Experiment gives ZnGeP2 (I-42d) a band gap of 2.0 eV (single crystal, absorption edge and electroreflectance).
Q: What does HSE give for chalcopyrite ZnGeP2 (I-42d)?
A: The theoretical band-gap energy is 1.87 eV.

Q: What does DD-r2SCANH with spin-orbit coupling give for monoclinic CsSb$_{2}$O$_{4}$(PO$_{4}$) (C2/m, No. 12)?
A: The theoretical band-gap energy is 6.39 eV.

Task: estimate the HSE result for TiV2O6 (Cm).
Answer: theoretical band-gap energy 2.57 eV

Q: What does G0W0 with spin-orbit coupling give for tetragonal ordered Ge$_{0.5}$Si$_{0.5}$S$_{2}$ (I-4, No. 82)?
A: The theoretical band-gap energy is 4.06 eV.

Task: estimate the r²SCAN result for orthorhombic Sc$_{7}$SbS$_{5}$ (Cmcm, No. 63).
Answer: theoretical band-gap energy 0.00 eV

Task: estimate the r²SCAN result for monoclinic Ba$_{8}$W$_{16}$SiO$_{51}$(TeO$_{3}$)$_{7}$ (Cm, No. 8).
Answer: theoretical band-gap energy 3.09 eV

Task: estimate the DD-r2SCANH with spin-orbit coupling result for cubic IrAsSe (P2$_{1}$3, No. 198).
Answer: theoretical band-gap energy 1.93 eV

Task: estimate the HSE result for monoclinic Na$_{3}$LiGa$_{4}$Se$_{6}$ (C2/m, No. 12).
Answer: theoretical band-gap energy 2.21 eV

Task: estimate the r²SCAN result for orthorhombic Cs$_{2}$Zn$_{3}$S$_{4}$ (Ibam, No. 72).
Answer: theoretical band-gap energy 3.45 eV

Task: estimate the HSE result for Mg7CrO2(O2)7 (P1).
Answer: theoretical band-gap energy 3.80 eV

In experiments on Ag2In2GeS6 (Cc), the optical gap is 2.0 eV (single crystal, 200 K).
Q: What does r²SCAN give for monoclinic Ag$_{2}$In$_{2}$GeS$_{6}$ (Cc, No. 9)?
A: The theoretical band-gap energy is 1.38 eV.

Q: What does r2SCAN+U give for orthorhombic K$_{3}$Ni$_{2}$O$_{4}$ (Cmcm, No. 63)?
A: The theoretical band-gap energy is 0.96 eV.

Q: What does GGA-PBEsol give for tetragonal Ag$_{16}$Mg$_{7}$PoO$_{32}$ (I-4, No. 82)?
A: The theoretical band-gap energy is 0.00 eV.

Q: What does HSE give for orthorhombic CaV$_{3}$O$_{6}$ (Immm, No. 71)?
A: The theoretical band-gap energy is 1.44 eV.

Q: What does HSE give for orthorhombic Ge$_{4}$S$_{9}$ (Pca2$_{1}$, No. 29)?
A: The theoretical band-gap energy is 3.18 eV.

Q: What does HSE give for tetragonal Ca$_{2}$ZnAsN (P4/mmm, No. 123)?
A: The theoretical band-gap energy is 0.00 eV.